Computed values

crystal; symmetry; system; method; remark; result; measured
rhombohedral Ga4 S1 Se2 Te1; R3m, No. 160; +3% equibiaxial strain in (0001); PBE+D3(BJ); -; atomic volume 25.9 Å³/atom; -
monoclinic Fe1 O1 Pd1 Se1; Pm, No. 6; -; LDA; -; Fe-site bond length averaged over the 3 nearest neighbours 1.938 angstrom; -
rhombohedral C1 Hf3 N3 Zr1; R3m, No. 160; uniaxial strain ε = -1% along [0001]; PBE; -; mean transverse normal strain 0.261 %; -
rhombohedral potassium indium sulfide KInS₂; R3̄m, No. 166; -0.75% equibiaxial strain in (0001); TASK; -; hole effective mass (harmonic mean over directions) 0.739 m_0; -
Pb2ZrTiO6; P4/mmm; -; r2SCAN; -; atomic volume 13.4 Å³/atom; -
MnP-type PdGe; Pnma, No. 62; -; PBEsol; -; "density ρ 9.386 g cm⁻³; nearest-neighbor distance averaged over all atoms 2.483 angstrom; lattice parameter along the a axis 5.709 angstrom; b 3.581 angstrom; unit-cell edge length c 6.198 angstrom; Pd-site bond length averaged over the 10 nearest neighbours 2.720 angstrom"; a = 5.8, b = 3.5 Å (powder, X-ray diffraction, on the paper's own axes)
orthorhombic lithium zinc fluoride LiZnF₃; Cmcm, No. 63; under 8 GPa pressure; PBE; -; "lattice parameter along the a axis 2.863 angstrom; b 9.313 angstrom; unit-cell edge length c 7.280 angstrom; density ρ 4.425 g cm⁻³; nearest-neighbor distance averaged over all atoms 1.998 angstrom; shortest F–neighbor distance in the first coordination shell 1.965 angstrom"; -
monoclinic S4 Se2 Sn3; C2/m, No. 12; C2/m ordering, 44% unlike pairs; SevenNet-0 (machine-learned potential); doubtful: it includes the strain energy of another functional's geometry; enthalpy of formation -0.35 eV per atom; -
trigonal ordered Ga₀.₅Al₀.₅P; P3m1, No. 156; -; PET-MAD-S 1.6+D3(BJ) (machine-learned potential); -; bulk modulus 83 GPa; -
cubic lutetium cobalt titanium oxide Lu₂CoTiO₆; Fm3̄m, No. 225; -; rev-vdW-DF2+U; -; net magnetization 0.09 μ_B/atom; -
monoclinic ordered Sn₀.₁₂₅Si₀.₈₇₅; Pm, No. 6; +1.5% equibiaxial strain in (100); PBE; -; theoretical energy band gap 0.00 eV; -
orthorhombic Ge2 Mo1 Nb1 Si2; F222, No. 22; -; AM05; -; DOS within ~0.2 eV of EF 0.457 states/eV per atom; -
t-Te; -; +2.4% axial strain along [11̄00] at fixed cross-section; LDA; -; lowest optical phonon frequency at Γ (imaginary shown as negative) 78.30 cm⁻¹; -
rhombohedral Cu1 Ga1 S1 Te1; R3m, No. 160; uniaxial strain ε = -1% along [0001]; PET-MAD-S 1.6 (machine-learned potential); -; atomic volume 22.7 Å³/atom; -
rhombohedral scandium bismuth iron oxide ScBi₂FeO₆; R3, No. 146; +1% equibiaxial strain in (0001); PBE+U; -; highest spin moment of any atom 4.128 Bohr magnetons; -
ZnSe; P63mc; on the lattice of MnSe; PBE; -; "C33 80.29 GPa; C44 21.52 GPa; Poisson's ratio (Voigt–Reuss–Hill average) 0.214; vL (polycrystal) 3.806 km s⁻¹; vt (polycrystal) 2.295 km s⁻¹; Debye characteristic temperature from elastic data 254.4 K"; "unstrained ZnSe (F-43m): Poisson's ratio = 0.298 (isotropic average of measured elastic constants), longitudinal speed of sound = 4.37 km/s, transverse speed of sound = 2.46 km/s; unstrained ZnSe (sphalerite, F-43m): Debye temperature = 278 K (0 K)"
monoclinic tungsten titanium ruthenium oxide W₂TiRuO₈; Cm, No. 8; -; r2SCAN; -; DOS within ~0.4 eV of EF 0.266 states/eV per atom; -
trigonal indium gallium aluminum nitride In₃GaAl₂N₆; P3m1, No. 156; -; HSE06@PBE; -; theoretical minimum vertical band gap 1.226 eV; -
rhombohedral As1 Bi1 Se1 Te2; R3m, No. 160; -; PET-MAD-S 1.6+D3(BJ) (machine-learned potential); -; lowest optical phonon frequency at Γ (imaginary shown as negative) 41.79 cm⁻¹; -
SnTeO4; Cmmm; -; SevenNet-0 (machine-learned potential); -; lowest optical phonon frequency at Γ (imaginary shown as negative) -127.8 cm⁻¹; -
tetragonal intermetallic BaRhAgIn₂; I4mm, No. 107; -; PBEsol; -; DOS within ~0.2 eV of EF 0.605 states/eV per atom; -
TaSi2; I4/mmm; -; SCAN; -; DOS within ~0.2 eV of EF 0.271 states/eV per atom; -
orthorhombic lead telluride PbTe; Cmcm, No. 63; -; rev-vdW-DF2; -; hole effective mass (harmonic mean over directions) 0.173 m_0; PbTe (halite, Fm-3m): hole mass = 0.14 m_e (density-of-states)
PtNF; P3m1; at 2 GPa; HSE06; -; theoretical energy band gap 1.52 eV; -
orthorhombic Cr1 Mg2 O6 P1; Cmcm, No. 63; -; PBE+U; -; atomic volume 12.6 Å³/atom; -
tetragonal Ba4 K1 O1 Sb3; I4/mcm, No. 140; uniaxial strain ε = +2% along [001]; PBE; -; "lattice parameter along the a axis 8.910 angstrom; unit-cell edge length c 17.17 angstrom; density ρ 4.724 g cm⁻³; nearest-neighbor distance averaged over all atoms 2.896 angstrom; mean transverse normal strain -0.508 %"; unstrained Ba4 K1 O1 Sb3 (I4/mcm): a = 8.824, c = 16.594 Å
WC-type HfS; -; -; PET-MAD-S 1.6 (machine-learned potential); -; enthalpy of formation -1.71 eV per atom; -
tetragonal Al2 N1 P1; P4̄m2, No. 115; -; LDA; -; atomic volume 14.5 Å³/atom; -
YScSi2O7; C2; +5.4% shear strain between [010] and [100]; LDA; -; "ΔE vs. the undeformed cell 6.390 meV/atom; shear component of the stress tensor 3.224 GPa"; -
monoclinic Ge1 N2 O1 Si1; Cm, No. 8; uniaxial strain ε = +1% along [100]; PBEsol; -; conduction-band effective mass 0.45 m_0; -
monoclinic hafnium tantalum niobium nitride HfTaNb₄N₆; Pm, No. 6; uniaxial strain ε = -2.4% along [010]; r2SCAN; -; "maximum first-shell bond length around niobium 2.263 angstrom; mean transverse normal strain 0.574 %"; -
ZrN; P63/mmc; -; PBEsol; -; DOS within ~0.2 eV of EF 0.264 states/eV per atom; -